Simulation summary

Compound & Symmetry & Case & Functional & Remark & Result & measured \\
\hline
Y$_2$Co$_2$CIn$_2$ & #12 & pressure: 5 GPa & PBEsol & - & density of states within about 0.2 eV of the Fermi level 0.654 states/eV per atom & - \\
cubic BaPbO3 & Pm-3m & - & PBEsol & - & density of states within about 0.2 eV of the Fermi level 0.387 states/eV per atom & - \\
Co$_2$Ta & #227 & (001) in-plane biaxial strain of -0.75% & HSE06 & - & density of states within about 0.2 eV of the Fermi level 0.830 states/eV per atom; spin polarisation near the Fermi level 13.10 %; largest spin moment on one atom 1.521 μB & - \\
ScAuTe2 & R-3m & - & PBEsol & - & density of states within about 0.2 eV of the Fermi level 0.192 states/eV per atom; mean Fermi velocity 3.989 10⁵ m/s & - \\
Co3Pt2PdNi2 & Pmmm & - & PBEsol & - & density of states within about 0.2 eV of the Fermi level 1.200 states/eV per atom; spin polarisation near the Fermi level -67.03 %; largest spin moment on one atom 1.847 μB & - \\
BiAu$_2$Se & #166 & - & HSE06 & - & density of states within about 0.2 eV of the Fermi level 0.371 states/eV per atom; mean Fermi velocity 8.154 10⁵ m/s & - \\
ordered Sn$_{0.25}$Ge$_{0.75}$S & #47 & pressure: 0.5 GPa & PBEsol & - & density of states within about 0.2 eV of the Fermi level 0.040 states/eV per atom & - \\
Co4Cu3 & I4/mmm & -3% uniaxial strain along [100], other dimensions held & HSE06 & doubtful: the cells may be in different spin or electronic states, so their differences needn't come from the stated change & density of states within about 0.2 eV of the Fermi level 0.250 states/eV per atom; spin polarisation near the Fermi level -26.57 %; largest spin moment on one atom 2.037 μB & - \\
TiBaH$_4$ & #166 & - & HISS & - & density of states within about 0.2 eV of the Fermi level 0.279 states/eV per atom; shear modulus (Hill average) 32.08 GPa; Young's modulus (Hill average) 82.23 GPa; elastic constant C11 77.91 GPa; elastic constant C12 39.21 GPa; elastic constant C13 48.38 GPa & - \\
VReSe3Te & Pm & -3% biaxial strain in the (001) plane, other dimensions held & vdW-DF & - & density of states within about 0.2 eV of the Fermi level 0.377 states/eV per atom & - \\
PtTbC$_2$ & #38 & - & r2SCAN & doubtful: the cells may be in different spin or electronic states, so their differences needn't come from the stated change & density of states within about 0.2 eV of the Fermi level 1.174 states/eV per atom; mean Fermi velocity 1.038 10⁵ m/s; spin polarisation near the Fermi level -84.79 %; largest spin moment on one atom 5.687 μB & - \\
PtLa$_2$As$_2$ & #194 & - & BLYP & - & density of states within about 0.2 eV of the Fermi level 0.171 states/eV per atom & - \\
CuRhCa$_3$ & #11 & (100) in-plane biaxial strain of +1.6% & AM05 & doubtful & density of states within about 0.2 eV of the Fermi level 0.358 states/eV per atom & - \\
CoPdAs & F-43m & - & r2SCAN+rVV10 & - & density of states within about 0.2 eV of the Fermi level 0.797 states/eV per atom; mean Fermi velocity 3.099 10⁵ m/s & - \\
Mg3InTe4 & Cmmm & - & PBEsol+SOC & - & density of states within about 0.2 eV of the Fermi level 0.180 states/eV per atom & - \\
CuAu-type PtNi & - & (100) in-plane biaxial strain of +1.2% & WC & - & density of states within about 0.2 eV of the Fermi level 1.576 states/eV per atom; mean Fermi velocity 3.073 10⁵ m/s; spin polarisation near the Fermi level -40.75 %; largest spin moment on one atom 0.663 μB & unstrained Ni0.5Pt0.5 (alloy, Fm-3m): ordered moment = 0.28 μB (for Ni, magnetic diffuse neutron scattering) \\
Sr2Cu2Al & R-3m & -2.4% biaxial strain in the (0001) plane & HSE06 & - & density of states within about 0.2 eV of the Fermi level 0.507 states/eV per atom & - \\
AlW$_3$ & #123 & same cell size and shape as Nb$_3$Al & r2SCAN-L & - & density of states within about 0.2 eV of the Fermi level 0.871 states/eV per atom; mean Fermi velocity 3.253 10⁵ m/s & - \\
HfY$_3$N$_4$ & #65 & - & r2SCAN & - & density of states within about 0.2 eV of the Fermi level 0.136 states/eV per atom & - \\
Zr3CdC & Cmcm & - & TM & - & density of states within about 0.2 eV of the Fermi level 0.727 states/eV per atom & - \\
ReO$_3$ & #191 & - & r2SCAN+SOC & - & density of states within about 0.2 eV of the Fermi level 0.193 states/eV per atom; mean Fermi velocity 7.326 10⁵ m/s & - \\
SrCaAu2Si2 & P-3m1 & - & OFR2 & - & density of states within about 0.2 eV of the Fermi level 0.659 states/eV per atom & - \\
Mg$_3$Sc$_2$Ge & #6 & - & HSE06 & - & density of states within about 0.2 eV of the Fermi level 0.667 states/eV per atom & - \\
Cu$_4$La$_2$GeSb$_3$ & #115 & - & HSE06 & doubtful & density of states within about 0.2 eV of the Fermi level 0.164 states/eV per atom & - \\
SbSO & #139 & - & PBEsol & - & density of states within about 0.2 eV of the Fermi level 0.103 states/eV per atom & - \\
GaSe & #225 & - & r2SCAN+D3(BJ) & - & density of states within about 0.2 eV of the Fermi level 0.400 states/eV per atom; mean Fermi velocity 9.930 10⁵ m/s; energy relative to the I4/mmm structure 37.76 meV/atom & - \\
UGe$_2$ & #65 & - & r2SCAN & - & density of states within about 0.2 eV of the Fermi level 0.843 states/eV per atom; spin polarisation near the Fermi level 34.17 %; largest spin moment on one atom 2.018 μB & ordered moment = 1.48 μB (orthorhombic, for U) \\
Hf3NbC2Si2 & P3m1 & - & MS2 & - & density of states within about 0.2 eV of the Fermi level 0.450 states/eV per atom & - \\
SnHg$_4$Se$_2$Te$_3$ & #44 & - & GAM & - & density of states within about 0.2 eV of the Fermi level 0.281 states/eV per atom & - \\
AlW$_2$C & #194 & - & optB88-vdW & - & density of states within about 0.2 eV of the Fermi level 0.673 states/eV per atom & - \\
AgAl2S4 & P-42m & +1% biaxial strain in the (001) plane & N12 & - & density of states within about 0.2 eV of the Fermi level 0.665 states/eV per atom; energy relative to the unstrained cell 1.016 meV/atom; mean in-plane stress, positive in tension 0.821 GPa & - \\
Pt$_3$Se$_2$ & #155 & - & PBEsol & - & density of states within about 0.2 eV of the Fermi level 0.363 states/eV per atom; shear modulus (Hill average) 28.45 GPa; Young's modulus (Hill average) 79.89 GPa; elastic constant C11 200.5 GPa; elastic constant C12 132.4 GPa; elastic constant C13 89.88 GPa & - \\